Calculated properties

formula; symmetry; case; theory; remark; result; lab value
ζ′-Au5Sn; -; at 20 GPa; PET-OMAD-S (machine-learned potential); without LO-TO splitting; highest-frequency Γ mode without LO–TO splitting 182 1/cm; -
ScNiBi; No. 216; on the lattice of YNiBi; rSCAN; -; net magnetization 0.00 μB/atom; -
Ag2TaAsO6; No. 2; -; AM05; -; me* 0.58 m0; -
Bi4Al3GaO12; P-1; on the lattice of Y4Al3GaO12; r2SCAN; without LO-TO splitting; highest-frequency Γ mode without LO–TO splitting 777 1/cm; -
NiCu2; No. 139; -0.8% uniaxial strain along [110]; HSE06; -; "electronic DOS in a window of about ±0.2 eV centered on the Fermi energy 0.360 states/eV per atom; Fermi-surface average of vF 8.341 10⁵ m/s; energy difference ΔE with respect to the unstrained lattice 0.182 meV atom⁻¹; σ (uniaxial, tension positive) -0.633 GPa"; -
Ba3SrTa2O9; P63/m; -; HSE06; -; atomic volume 16.5 A^3/atom; volume = 16.35 Å³/atom (diffraction)
Ti6LiAs2; No. 189; -; PBEsol; -; formation energy per atom -0.44 eV/atom; -
Rb2Na2Mg3ZnAs4; Fmm2; -; BLYP; -; ΔE_mix vs. P4mm RbNaMg2As2 and P4mm RbNaZn2As2 -5.735 meV atom⁻¹; -
BaSr3Sn2S8; C2; -; HISS; -; me* 0.41 m0; -
Nb2W2RuC5; No. 156; -; PBEsol; -; bulk resistivity at room temperature 34.1 μΩ-cm; -
SrAlF6; No. 225; -; r2SCAN; -; atomic volume 18.6 A^3/atom; -
Ca4PNBr2; P2/m; -; r2SCAN; -; formation energy per atom -1.71 eV/atom; -
InGeBiS; No. 156; -; r2SCAN+D3(BJ); -; "crystallographic density Dx 6.155 g/cm3; ⟨dNN⟩ 2.618 Å; a 4.097 Å; lattice parameter c 7.954 Å; mean bond length between the Bi site and its 3 nearest neighbours 2.704 Å"; -
CdHgZn3Te5; No. 160; -; PBEsol; doubtful; "average κL at 300 K 2.589 W m-1 K-1; Tr(κL)/3 at 300 K with zero isotopic mass variance 2.630 W m-1 K-1"; -
CaAg3Al2; No. 65; -; HSEsol+SOC; -; electronic DOS in a window of about ±0.2 eV centered on the Fermi energy 0.237 states/eV per atom; -
Ni2AuPb; No. 123; -; HSE06; -; lowest zone-center optical phonon frequency (negative if imaginary) 54.89 1/cm; -
LiZrIrSi; F-43m; -; PBEsol; -; "harmonic average of the effective mass of holes over crystal directions 0.675 m0; Voigt–Reuss–Hill shear modulus 80.54 GPa; polycrystalline Young's modulus (Hill) 208.9 GPa; stiffness matrix element C11 244.3 GPa; stiffness matrix element C12 134.7 GPa"; -
Ga3AlNP3; No. 25; -; PBEsol0; -; calculated smallest direct gap 2.152 eV; -
TaNb2Mo5; I4/mmm; -; r2SCAN; -; formation energy per atom -0.13 eV/atom; -
Pb3Ge4; No. 166; -; r2SCAN; -; lowest zone-center optical phonon frequency (negative if imaginary) 18.20 1/cm; -
ZrAg5; No. 123; -; EAM (force field); without LO-TO splitting; highest-frequency Γ mode without LO–TO splitting 191 1/cm; -
MgHg2ZnTe4; P3m1; -; PBEsol; -; atomic volume 32.5 A^3/atom; -
Mo2AlNi; Cmmm; -; r2SCAN+rVV10; -; net magnetization 0.10 μB/atom; -
Ca4Ga6O13; No. 217; on the lattice of Ca4Al6O13; PBEsol; without LO-TO splitting; highest-frequency Γ mode without LO–TO splitting 764 1/cm; -